DFT results

## Be3SiPS2Cl3 (space group No. 24)
an optimally tuned hybrid results
calculated bandgap: 5.00 eV

## Ca7PtGa16Se16S16 (space group No. 3)
DFT-PBEsol results
heat of formation: -0.98 eV/atom

## PdAl2Br8 (space group No. 12)
r²SCAN+rVV10 results
heat of formation: -1.00 eV/atom

## LiMg2Al2VO8 (space group No. 44)
r²SCAN+U results
calculated bandgap: 1.02 eV

## Co9GeSi2 (space group No. 59), (001) slab
DFT (r2SCAN) results
surface energy per unit area: 1.60 J m⁻²

## Cs2RbAl2AsSe3 (space group No. 62)
r²SCAN+rVV10 results
heat of formation: -1.22 eV/atom

## LaSi2N3Cl2 (space group No. 155)
an estimate of Ce³⁺'s light (r²SCAN+U ΔSCF and a learned potential's force constants) results
predicted Stokes shift ΔS of the Ce³⁺ activator: 0.17 eV
est. emission FWHM per band (Ce³⁺ doublet, 300 K): 174 meV

## TlRh2O4 (space group No. 227), (110) slab
DFT (r2SCAN) results
surface energy per unit area: 0.95 J m⁻²

## RaCd2As2 (space group No. 62)
r²SCAN+rVV10 results
bulk modulus B0: 51 GPa

## Cu3Sc2AlO6 (space group No. 164)
DFT (r2SCAN) results
bulk modulus B0: 158 GPa

## Cu6C5N (space group P3m1)
r²SCAN+rVV10 results
cell volume per atom: 9.3 Å3/atom

## Ta4VC5 (space group No. 87)
revTPSS results
cell volume per atom: 10.7 Å3/atom

## Li2Ga2GeS6 (space group No. 43), (111) slab
DFT (r2SCAN) results
surface energy per unit area: 0.38 J m⁻²

## LaOBr (space group No. 129)
PBEsol, at the ground state's structure results
estimated EC − E_5d(Ce³⁺): 0.27 eV

## Hf23N24 (space group R-3m)
r²SCAN+rVV10 results
cell volume per atom: 11.7 Å3/atom

## Sc4Ge2C (space group No. 139)
DFT-PBEsol results
shear modulus: 64 GPa
elastic modulus (E): 157 GPa